DFT results

r²SCAN+rVV10 gives chalcopyrite-ordered AsGa₂Sb a theoretical band gap of 0.7 eV. Experiment gives GaAs0.5Sb0.5 (alloy, F-43m) a band gap of 0.81 eV.
r²SCAN gives NaLiBe3O4 in P-1 a theoretical band gap of 6.6 eV.
r²SCAN gives InRhO3 in Pnma a theoretical band gap of 0.9 eV.
r²SCAN+rVV10 predicts that GeO₆Ta₂ in P1̄ has a theoretical band gap of 2.7 eV.
r²SCAN+rVV10 predicts that Al₃O₈Rb₃Ti in Pnma has a theoretical band gap of 4.5 eV.
r²SCAN predicts that AgIrS₂ in R3m has a theoretical band gap of 0.8 eV.
evGW0 gives S₃ScY in Fddd a theoretical band gap of 2.9 eV.
HSE06 predicts that Al₂Ge₂Sr in P3̄m1 has a theoretical band gap of 0.0 eV.
r²SCAN predicts that C₂HfW in R3m has a theoretical band gap of 0.0 eV.
r²SCAN predicts that CaNb₂O₄ in Pbcn has a theoretical band gap of 1.6 eV.
r²SCAN gives F₂O₄SbTa in P1̄ a theoretical band gap of 4.0 eV.
HSE06 predicts that H₂O₄RhTl in Pm has a theoretical band gap of 2.2 eV.
HSE06 gives Au₇CuO₂₄Se₈ in P1̄ a theoretical band gap of 0.9 eV.
r²SCAN gives AcNi₂Sb₂ in P4mm a theoretical band gap of 0.0 eV.
HSE06 predicts that TeS2 in P-3m1 has a theoretical band gap of 0.6 eV.
DD-r²SCANH with spin-orbit coupling gives BeHgSe₂ in I4̄2d a theoretical band gap of 2.0 eV.
HSE06 gives Ag₇BaF₄₈FeV₇ in Cm a theoretical band gap of 0.7 eV.
r²SCAN predicts that K27NaLi4Si32 in R3 has a theoretical band gap of 1.9 eV.
HSE06 gives La4RuW5O24 in P1 a theoretical band gap of 2.6 eV.
HSE06 gives In₄SSe₅ in C2/m a theoretical band gap of 0.3 eV.
HSE06 predicts that AsKSn in P6₃mc has a theoretical band gap of 0.8 eV. In the lab, it shows an optical gap of 0.65 eV (from a Tauc plot for an indirect gap, at an unstated temperature, by diffuse reflectance).
HSEsol gives HfMgO₅Sr₂ in Ima2 a theoretical band gap of 5.2 eV.
r²SCAN gives Hf₁₅SiTaTi₄₇ in Pm a theoretical band gap of 0.0 eV.
HSEsol gives Mg6Cd2InSe9 in P1 a theoretical band gap of 1.2 eV.